ordered Sc0.5In0.25Al0.25N [Cm, #8], at 10 GPa
functional: GGA-PBE
mean electron mass: 0.53 m_e

Mn2Fe3Co3 [Pmm2, #25]
functional: GGA-PBEsol
remark: doubtful
net moment: 0.27 μB/atom

ordered Cd0.25Zn0.75Se0.25Te0.75 [Pmm2, #25]
functional: GGA-PBEsol
calculated smallest direct gap: 0.910 eV

ordered Na0.5Li0.5GaTe2 [I-42m, #121]
functional: HSE
calculated band gap: 1.35 eV

H3AlO3 [P2_12_12_1, #19]
functional: GGA-PBE
volume: 6.9 Å³/atom
lab value: H3AlO3 (P21/c): volume = 7.39 Å³/atom (diffraction)

HfSnO4 [Cmmm, #65], -1.5% biaxial strain in the (001) plane
functional: GGA-PBEsol
lowest optical phonon at the zone centre (negative if imaginary): 97.93 cm⁻¹
mean electronic relative permittivity: 4.509

Hf2Zr2CN3 [R3m, #160], +2% uniaxial strain along [0001]
functional: PET-OMat-S (machine-learned potential)
energy relative to the unstrained cell: 4.692 meV/atom
uniaxial stress, positive in tension: 6.270 GPa

1T-LiTiS2 [P-3m1]
functional: GGA-PBEsol
density: 3.235 g/cm³
mean distance to the nearest neighbour: 2.465 Å
lattice constant a: 3.384 Å
lattice constant c: 6.157 Å
mean distance from the Ti site to its 6 nearest neighbours: 2.443 Å
lab value: a = 3.455, c = 6.195 Å

Na6LiAgS4 [C2/m, #12]
functional: PET-OMat-S (machine-learned potential)
lowest optical phonon at the zone centre (negative if imaginary): 58.95 cm⁻¹

HfNb2CN2 [P3m1, #156], +1.5% biaxial strain in the (0001) plane
functional: LDA
strain normal to the (0001) plane: -1.322 %

NiCu [I4_1/amd, #141]
functional: GGA-PBE
mean Fermi velocity: 2.013 10⁵ m/s
Drude plasma energy (mean over directions): 3.707 eV
Drude plasma energy (in the basal plane): 3.886 eV
Drude plasma energy (along c): 3.318 eV
resistivity times mean free path, ρλ (mean over directions): 12.60 10⁻¹⁶ Ω m²
resistivity times mean free path, ρλ (in the basal plane): 12.52 10⁻¹⁶ Ω m²

PbGe2SiO8 [P2], on the lattice of SnGe2SiO8
functional: GGA-PBE
mean electron mass: 0.20 m_e

Lu4Co7Sn6 [Im-3m]
functional: GGA-PBE
net moment: 0.00 μB/atom

PbHfTa2Se8 [Cm, #8]
functional: r²SCAN
mean electron mass: 0.38 m_e

ordered In0.75Ga0.25As [P-43m, #215]
functional: MACE-MPA-0+D3(BJ) (machine-learned potential)
energy of formation: -0.20 eV/atom

ZrLiPb2 [P4/nmm, #129]
functional: LAK
density of states within about 0.2 eV of the Fermi level: 0.491 states/eV per atom

fluorite-type magnesium fluoride [Fm-3m, #225], at 4 GPa
functional: PBE+D4
calculated smallest direct gap: 6.976 eV
lab value: MgF2 (P42/mnm) at ambient pressure: band gap = 12.2 eV

Mg2B [P4_2/mnm, #136]
functional: PET-MAD-S 1.6 (machine-learned potential)
volume: 17.9 Å³/atom

Sc2Ni2SnTe [R3m, #160]
functional: mBJ
remark: doubtful: the gap is so narrow that the bands may be inverted
hole mass (harmonic mean over directions): 0.426 m_e

zinc-blende CdSe [F-43m], -1.5% biaxial strain in the (111) plane
functional: PBE+D3(BJ)
volume: 28.2 Å³/atom
lab value: unstrained CdSe (P63mc): volume = 28.05 Å³/atom (diffraction)

ordered GeS0.25Se0.75 [Pm, #6], -0.5% uniaxial strain along [001]
functional: rev-vdW-DF2
mean electron mass: 0.24 m_e

Ga5Sb4Bi [I-4m2, #119]
functional: PET-OMAD-S (machine-learned potential)
bulk modulus: 46 GPa

TaNbO4 [P21/c]
functional: GGA-PBE
density of states within about 0.4 eV of the Fermi level: 0.437 states/eV per atom

PtPdSi2 [Pmc21], +1.5% shear strain between [010] and [100]
functional: GGA-PBEsol
density of states within about 0.2 eV of the Fermi level: 0.241 states/eV per atom
energy relative to the unstrained cell: 0.893 meV/atom
shear stress: 1.290 GPa

CsFeS2 [Immm, #71], +1.5% uniaxial strain along [010]
functional: GGA-PBE
remark: doubtful: it relaxed to a cell whose proportions differ from the given one's by over 8%
mean electron mass: 3.20 m_e

KLaNb2O6 [P4/mmm, #123], +3.6% shear strain between [001] and [100]
functional: r²SCAN
mean distance to the nearest neighbour: 2.166 Å
shortest distance from Nb to its first shell of neighbours: 1.987 Å
longest distance from Nb to its first shell of neighbours: 2.034 Å

W4Se7Te [P3m1], +1% biaxial strain in the (0001) plane
functional: PBE+D3(BJ)
volume: 20.7 Å³/atom

α-tungstic oxide [P4/ncc, #130], at 4 GPa
functional: vdW-DF-C09
lowest optical phonon at the zone centre (negative if imaginary): -81.92 cm⁻¹

Zr3TiN2 [Amm2]
functional: revTPSS
density of states within about 0.4 eV of the Fermi level: 0.516 states/eV per atom

Ti2InN [P6_3/mmc, #194], at 12 GPa
functional: GGA-PBEsol
density of states within about 0.2 eV of the Fermi level: 0.460 states/eV per atom

ordered InSe0.5S0.5 [C2/m, #12]
functional: LDA
remark: doubtful: it includes the strain energy of another functional's geometry
energy relative to the Pm order: 2.674 meV/atom

PtNi3Al4 [R3, #146], at 3 GPa
functional: GGA-PBEsol
density of states within about 0.2 eV of the Fermi level: 0.248 states/eV per atom